According to DFT (PBE), a CoCu(11-20) slab in No. 187 (4.9 Å slab) has an average DOS within approximately ±0.2 eV of the Fermi level of 1.064 states/eV per atom, a spin polarization around the Fermi energy of -68.70 % and a maximum local spin moment of 1.803 Bohr magnetons.
At the optB88-vdW level, TaNb₂N₃ in No. 38 shows an average DOS within approximately ±0.4 eV of the Fermi level of 0.143 states/eV per atom.
According to PET-MAD-S 1.6 (machine-learned potential), ZrTiSi2 in Pmn21 has a Voigt–Reuss–Hill shear modulus of 91.04 GPa, a VRH-averaged elastic modulus E of 222.1 GPa, a ν_VRH of 0.220, a polycrystalline P-wave velocity of 7.133 km s⁻¹, an aggregate shear-wave velocity VS of 4.274 km s⁻¹ and a θD from elastic constants of 555.7 K.
According to revPBE, a rutile HfO₂(001) slab (8.1 Å slab) has an ionization energy of 4.9 eV.
According to r2SCAN+rVV10, an O3-type NaCrS₂(11-20) slab (7.1 Å slab) has a calculated E_gap of 0.6 eV.
At the SevenNet-0+D3(BJ) (machine-learned potential) level, SnSiO4 in C2221 shows a V/N of 16 Å3/atom.
According to GLLB-SC, W2SSe3 in C2/m has a hole effective mass (harmonic mean over directions) of 0.877 m₀.
At the PET-OMAD-S (machine-learned potential) level, InAg₂Sb in No. 25 shows a V/N of 21 Å3/atom.
According to DFT-LDA, the (110) surface of ZnO in F-43m (11.3 Å film) (remark: doubtful: it includes the strain energy of another functional's geometry) has a surface energy of 1.2 J m⁻².
At the HSE06@PBE level, ordered Hf₀.₅Zr₀.₅SSe in No. 8 shows a calculated direct band gap of 1.309 eV.
According to rSCAN, a PbTi₃(0001) slab in No. 194 (4.7 Å slab) has an average DOS within approximately ±0.2 eV of the Fermi level of 1.819 states/eV per atom.
According to DFT (PBEsol), a MgPb₂(11-20) slab in No. 187 (5.2 Å slab) has a ⟨dNN⟩ of 3.115 Å, a separation of the film's two opposite outermost atomic planes of 3.174 Å and a smallest interatomic separation of 3.031 Å.
According to PET-MAD-S 1.6 (machine-learned potential), the (110) surface of AgSe in F-43m (10.3 Å film) has a surface energy of 0.3 J m⁻².
According to HSE06 hybrid DFT, ordered Ga₀.₃₇₅Al₀.₆₂₅Sb₀.₂₅As₀.₇₅ in No. 8 (remark: doubtful: it includes the strain energy of another functional's geometry) has an E_mix (ref. Ga₃Al₅Sb₈ and Ga₃Al₅As₈, both Cm) of 18.28 meV per atom.
Experiment gives bulk Li2GeO3 (Cmc21) an optical gap of 6.0 eV. At the DFT (PBE) level, a Li₂GeO₃(110) slab in No. 36 (14.3 Å slab) shows a calculated E_gap of 3.5 eV.
At the SCAN level, an AlN(10-10) slab (10.8 Å slab) (remark: doubtful: it includes the strain energy of another functional's geometry) shows a surface energy of 2.4 J m⁻².
At the SevenNet-0 (machine-learned potential) level, the (100) surface of KLaTi2O6 in I-42m (11.1 Å film) shows a surface energy of 0.7 J m⁻².
According to PET-OMat-S (machine-learned potential), a ZrNiGe₂(100) slab in No. 31 (3.9 Å slab) has a surface energy of 1.1 J m⁻².
According to r2SCAN+rVV10, a neutral Al monovacancy (site 1 of 6) in Al₆N₅P in No. 156 (36 atoms per supercell, pure elements as reference) (remark: doubtful: it includes the strain energy of another functional's geometry) has a defect formation enthalpy ΔHf of 6.4 eV.
In the lab, MgO (Fm-3m) shows an electron affinity of 1 eV. According to r2SCAN meta-GGA, a MgO(110) slab (16.4 Å slab) has an EA of 2.1 eV.
According to rev-vdW-DF2, Ti-site Nb in HfZrTiN₃ in No. 156 (1/4 substitution) has an average DOS within approximately ±0.4 eV of the Fermi level of 0.342 states/eV per atom.
According to PET-OMat-S (machine-learned potential), a CuGaS₂(11-20) slab in No. 156 (5.6 Å slab) has a surface energy of 0.3 J m⁻².
At the PW91 level, an orthorhombic AgInS₂(010) slab (8.2 Å slab) (remark: doubtful: it includes the strain energy of another functional's geometry) shows a surface energy of 0.3 J m⁻².
According to DFT (PBEsol), the neutral Pt self-interstitial in PtCuAl₄ in No. 123 (24-atom simulation cell) has an average DOS within approximately ±0.4 eV of the Fermi level of 0.329 states/eV per atom.
At the DFT-LDA level, Bi-site Hf in LiBiF₆ in No. 148 (1/4 substitution) (remark: doubtful: it includes the strain energy of another functional's geometry) shows a substitution energy E_sub of -6.1 eV.
According to DFT (PBEsol), a NbPSe(100) slab in No. 71 (5.1 Å slab) has an average DOS within approximately ±0.2 eV of the Fermi level of 0.683 states/eV per atom.
According to SevenNet-0 (machine-learned potential), In₂Ga₄ScAlO₁₂ in No. 1 has an aggregate shear-wave velocity VS of 3.284 km s⁻¹ and a θD from elastic constants of 478.7 K.
Experimentally, In2O3 (Ia-3) has an ionisation energy of 8.15 eV. According to PBE+rVV10L, a corundum-type In₂O₃(0001) slab in No. 167 (4.9 Å slab) has an ionization energy of 5.6 eV.
According to rev-vdW-DF2, a free-standing 2D crystal of ordered WS₀.₂₅Se₁.₇₅ in No. 8 (1L nanosheet) has a me* of 0.47 m₀.
At the DFT (PBEsol) level, a sheet of Al3BP4 shows an average two-dimensional elastic modulus E2D of 68.61 N/m.
According to DFT (PBE), a neutral Bi monovacancy in InGaAsBi in No. 160 (28 atoms per supercell, pure elements as reference) has a defect formation enthalpy ΔHf of 2.0 eV.
Measurements on ZnS (R3m) find a = 3.82, c = 46.8 Å (15R, hexagonal axes). Measurements on ZnS (wurtzite, P63mc) find a density of 4.0859 g/cm³ (298 K, X-ray diffraction). At the DFT (PBEsol) level, 15R-ZnS shows a unit-cell edge length a of 3.783 Å, a c lattice constant of 46.43 Å, a mass density of 4.217 g/cm³, a ⟨dNN⟩ of 2.318 Å and a smallest interatomic separation of 2.317 Å.